- ordered Cd0.75Zn0.25O [No. 31]: HSE06 hybrid DFT theoretical band gap 1.3 eV [experimental value: Cd0.75Zn0.25O (alloy, Fm-3m): optical gap 2.8 eV]